First-principles data

SiAs, sheet / DFT-PBEsol / ionization energy 5.37 eV
P₂Te₃ (space group Pnma, #62), (010) surface plane, slab thickness = 3.8 Å / DFT-PBEsol / ionization energy 5.03 eV
rutile titanium(IV) oxide (space group P4₂/mnm, #136), (100) surface plane, slab thickness = 6.9 Å / DFT (LDA) / ionization energy 8.08 eV; vs experiment: TiO2 (P42/mnm): ionisation energy 8 eV ((110) face)
B3 magnesium telluride, (110) surface plane, slab thickness = 20.7 Å / DFT (LDA) / ionization energy 6.00 eV
hexagonal indium mononitride, (101̄0) surface plane, slab thickness = 12.3 Å / vdW-DF-C09 / ionization energy 5.12 eV
In2NAs (space group P3m1), (11-20) surface, 5.8 Å film / revPBE / ionization energy 4.70 eV
Cd₃SSe₂ (space group Imm2, #44), (010) surface plane, slab thickness = 6.4 Å / DFT-PBEsol / ionization energy 5.75 eV
β-TaNO (space group P21/c), (001) surface, 10.3 Å film / HSE06@PBE / ionization energy 7.67 eV
cerussite (PbCO3) (space group Pnma), (010) surface, 7.7 Å film / WC / ionization energy 6.59 eV
La₄N₃H₃ (space group P2/m, #10), (100) surface plane, slab thickness = 6.0 Å / DFT-PBEsol / ionization energy 3.95 eV
AlIn₂N₃ (space group Imm2, #44), (010) surface plane, slab thickness = 10.2 Å / DFT-PBE / ionization energy 5.07 eV
GaAlN2 (space group P3m1), (11-20) surface, 9.4 Å film / PBE+D3 / ionization energy 5.79 eV